Computed values

Calculations on hcp Hf in P6$_{3}$/mmc with DFT (PBE) yield an elastic constant C13 of 68.65 GPa, an elastic constant C33 of 195.2 GPa, an elastic constant C44 of 54.61 GPa, a Poisson's ratio (Hill average) of 0.278, a longitudinal speed of sound in a polycrystal of 3.731 km/s and a transverse speed of sound in a polycrystal of 2.070 km/s. In the lab, Hf (P63/mmc) shows a C13 of 66.1 GPa (single crystal, 300 K), a C33 of 197 GPa (hcp, single crystal), a C44 of 55.7 GPa, a Poisson's ratio of 0.281 (single crystal, Hill average of measured single-crystal constants), a longitudinal speed of sound of 3840 m/s (polycrystal) and a transverse speed of sound of 2000 m/s (hcp).
With DFT (PBEsol), we obtain for PbTiO$_{3}$ in P4mm (external pressure of 4 GPa) an elastic constant C13 of 103.2 GPa, an elastic constant C33 of 139.8 GPa, an elastic constant C44 of 64.60 GPa, a Poisson's ratio (Hill average) of 0.289, a longitudinal speed of sound in a polycrystal of 5.330 km/s and a transverse speed of sound in a polycrystal of 2.902 km/s. Experiment gives PbTiO3 (P4mm) at ambient pressure a C13 of 99 GPa (single crystal, Brillouin scattering) and a C33 of 105 GPa (single crystal, Brillouin scattering). Experiment gives PbTiO3 (tetragonal perovskite, P4mm) at ambient pressure a Poisson's ratio of 0.2. Experiment gives PbTiO3 (tetragonal, P4mm) at ambient pressure a C44 of 69 GPa.
Calculations on NbAs in P6$_{3}$/mmc with DFT (PBEsol) yield an elastic constant C13 of 150.6 GPa, an elastic constant C33 of 256.0 GPa, an elastic constant C44 of 105.6 GPa, a Poisson's ratio (Hill average) of 0.329, a longitudinal speed of sound in a polycrystal of 5.555 km/s and a transverse speed of sound in a polycrystal of 2.807 km/s.
With DFT (PBEsol), we obtain for LaScO$_{3}$ in P$\bar{6}$m2 an elastic constant C13 of 51.89 GPa, an elastic constant C33 of 343.6 GPa, an elastic constant C44 of 23.90 GPa, a Poisson's ratio (Hill average) of 0.355, a longitudinal speed of sound in a polycrystal of 6.286 km/s and a transverse speed of sound in a polycrystal of 2.980 km/s.
With DFT (PBEsol), we obtain for Ti$_{2}$RuCu in P4mm an elastic constant C13 of 134.5 GPa, an elastic constant C33 of 245.9 GPa, an elastic constant C44 of 82.63 GPa, a Drude plasma energy (mean over directions) of 4.060 eV, a Drude plasma energy (in the basal plane) of 3.892 eV and a Drude plasma energy (along c) of 4.376 eV.
Calculations on RuCoSi$_{2}$ in P4/mmm (in the RuCoAl$_{2}$ lattice) with DFT (PBE) yield an elastic constant C13 of 114.5 GPa, an elastic constant C33 of 222.9 GPa, an elastic constant C44 of 37.73 GPa, a Poisson's ratio (Hill average) of 0.363, a longitudinal speed of sound in a polycrystal of 5.642 km/s and a transverse speed of sound in a polycrystal of 2.619 km/s.
With DFT (PBEsol), we obtain for HfNbCN in P3m1 an elastic constant C13 of 143.5 GPa, an elastic constant C33 of 593.6 GPa, an elastic constant C44 of 125.0 GPa, a Drude plasma energy (mean over directions) of 3.395 eV, a Drude plasma energy (in the basal plane) of 2.787 eV and a Drude plasma energy (along c) of 4.364 eV.
With DFT (PBEsol), we obtain for TiRhAl2 in P-6m2 an elastic constant C13 of 106.7 GPa, an elastic constant C33 of 265.1 GPa, an elastic constant C44 of 99.18 GPa, a Drude plasma energy (mean over directions) of 4.633 eV, a Drude plasma energy (in the basal plane) of 5.110 eV and a Drude plasma energy (along c) of 3.489 eV.
With DFT (PBEsol), we obtain for Ru2IrNi in P3m1 an elastic constant C13 of 193.2 GPa, an elastic constant C33 of 566.1 GPa, an elastic constant C44 of 113.4 GPa, a Drude plasma energy (mean over directions) of 6.746 eV, a Drude plasma energy (in the basal plane) of 7.001 eV and a Drude plasma energy (along c) of 6.203 eV.
With DFT (r2SCAN), we obtain for TiVCN in P3m1 an elastic constant C13 of 134.2 GPa, an elastic constant C33 of 652.0 GPa, an elastic constant C44 of 90.99 GPa, a Drude plasma energy (mean over directions) of 3.017 eV, a Drude plasma energy (in the basal plane) of 2.534 eV and a Drude plasma energy (along c) of 3.803 eV.
Calculations on wurtzite BN with DFT (PBEsol) yield an elastic constant C13 of 61.36 GPa, an elastic constant C33 of 1047 GPa, an elastic constant C44 of 332.9 GPa, a Poisson's ratio (Hill average) of 0.122, a Vickers hardness (empirical estimate) of 58.72 GPa and a longitudinal speed of sound in a polycrystal of 16.07 km/s. Experimentally, it has a Knoop hardness of 33.3 GPa (Knoop microhardness) and a longitudinal speed of sound of 16000 m/s (wurtzite, orientational average, inelastic X-ray scattering). Experimentally, BN (F-43m) has a Poisson's ratio of 0.12 (single crystal, dense-aggregate value from single-crystal elastic constants).
Calculations on AgAl3 in I4/mmm with DFT (PBEsol) yield an elastic constant C13 of 54.96 GPa, an elastic constant C33 of 165.9 GPa, an elastic constant C44 of 16.12 GPa, a Poisson's ratio (Hill average) of 0.371, a longitudinal speed of sound in a polycrystal of 5.140 km/s and a transverse speed of sound in a polycrystal of 2.326 km/s.
Calculations on AuBaAs in P$\bar{6}$m2 with DFT (PBEsol) yield an elastic constant C13 of 27.89 GPa, an elastic constant C33 of 83.44 GPa, an elastic constant C44 of 26.35 GPa, a Poisson's ratio (Hill average) of 0.271, a longitudinal speed of sound in a polycrystal of 3.474 km/s and a transverse speed of sound in a polycrystal of 1.947 km/s.
Calculations on beta-H$_{2}$CdO$_{2}$ (-0.8% biaxial strain parallel to (0001)) with PBE+D3(BJ) yield an elastic constant C13 of 23.80 GPa, an elastic constant C33 of 56.52 GPa, an elastic constant C44 of 17.42 GPa, an energy relative to the unstrained cell of 0.621 meV/atom, a mean in-plane stress, positive in tension of -1.158 GPa and a Poisson's ratio (Hill average) of 0.298.
Calculations on hexagonal NiTe with DFT (PBEsol) yield an elastic constant C13 of 82.56 GPa, an elastic constant C33 of 177.4 GPa, an elastic constant C44 of 32.21 GPa, a Drude plasma energy (mean over directions) of 5.970 eV, a Drude plasma energy (in the basal plane) of 5.614 eV and a Drude plasma energy (along c) of 6.626 eV.
Calculations on ZnSiN$_{2}$ in R3m with revPBE+D3(BJ) yield an elastic constant C13 of 95.85 GPa, an elastic constant C33 of 392.2 GPa, an elastic constant C44 of 74.00 GPa, a Poisson's ratio (Hill average) of 0.289, a longitudinal speed of sound in a polycrystal of 8.049 km/s and a transverse speed of sound in a polycrystal of 4.383 km/s.
With DFT (PBEsol), we obtain for AlNbC in R3m an elastic constant C13 of 119.4 GPa, an elastic constant C33 of 259.4 GPa, an elastic constant C44 of 152.6 GPa, a Drude plasma energy (mean over directions) of 3.838 eV, a Drude plasma energy (in the basal plane) of 4.043 eV and a Drude plasma energy (along c) of 3.390 eV.
Calculations on CsAu$_{3}$Te$_{2}$ in P$\bar{3}$m1 with DFT (PBEsol) yield an elastic constant C13 of 11.04 GPa, an elastic constant C33 of 11.26 GPa, an elastic constant C44 of 12.51 GPa, a Poisson's ratio (Hill average) of 0.307, a longitudinal speed of sound in a polycrystal of 1.531 km/s and a transverse speed of sound in a polycrystal of 0.808 km/s.
Calculations on alpha-Mg with DFT (r2SCAN) yield an elastic constant C13 of 21.39 GPa, an elastic constant C33 of 75.35 GPa, an elastic constant C44 of 22.00 GPa, a Drude plasma energy (mean over directions) of 7.377 eV, a Drude plasma energy (in the basal plane) of 7.162 eV and a Drude plasma energy (along c) of 7.789 eV. In experiments on it, the C13 is 21.4 GPa (single crystal, 298 K, adiabatic, ultrasonic pulse), the C33 is 61.5 GPa (hexagonal, single crystal, 298 K) and the C44 is 16.5 GPa (single crystal).
Calculations on TiRuAgGa in I$\bar{4}$m2 with DFT (PBEsol) yield an elastic constant C13 of 137.6 GPa, an elastic constant C33 of 235.9 GPa, an elastic constant C44 of 63.66 GPa, a Drude plasma energy (mean over directions) of 4.486 eV, a Drude plasma energy (in the basal plane) of 4.652 eV and a Drude plasma energy (along c) of 4.134 eV.
With DFT (PBEsol), we obtain for BeZnS$_{2}$ in P3m1 (-1% uniaxial strain parallel to [0001]) an elastic constant C13 of 49.25 GPa, an elastic constant C33 of 196.2 GPa, an elastic constant C44 of 38.03 GPa, an energy relative to the unstrained cell of 0.990 meV/atom, a uniaxial stress, positive in tension of -1.713 GPa and a Poisson's ratio (Hill average) of 0.285.
With DFT (r2SCAN), we obtain for LiBi in P4/mmm an elastic constant C13 of 19.60 GPa, an elastic constant C33 of 50.77 GPa, an elastic constant C44 of 6.53 GPa, a Poisson's ratio (Hill average) of 0.336, a longitudinal speed of sound in a polycrystal of 2.757 km/s and a transverse speed of sound in a polycrystal of 1.370 km/s.
Calculations on GaBAs2 in P-4m2 with DFT (PBEsol) yield an elastic constant C13 of 61.51 GPa, an elastic constant C33 of 181.3 GPa, an elastic constant C44 of 80.24 GPa, a Poisson's ratio (Hill average) of 0.218, a Vickers hardness (empirical estimate) of 10.14 GPa and a longitudinal speed of sound in a polycrystal of 5.893 km/s.
With DFT (r2SCAN), we obtain for Ru3Cu in P-6m2 an elastic constant C13 of 156.1 GPa, an elastic constant C33 of 446.2 GPa, an elastic constant C44 of 92.47 GPa, a Poisson's ratio (Hill average) of 0.294, a longitudinal speed of sound in a polycrystal of 6.174 km/s and a transverse speed of sound in a polycrystal of 3.333 km/s.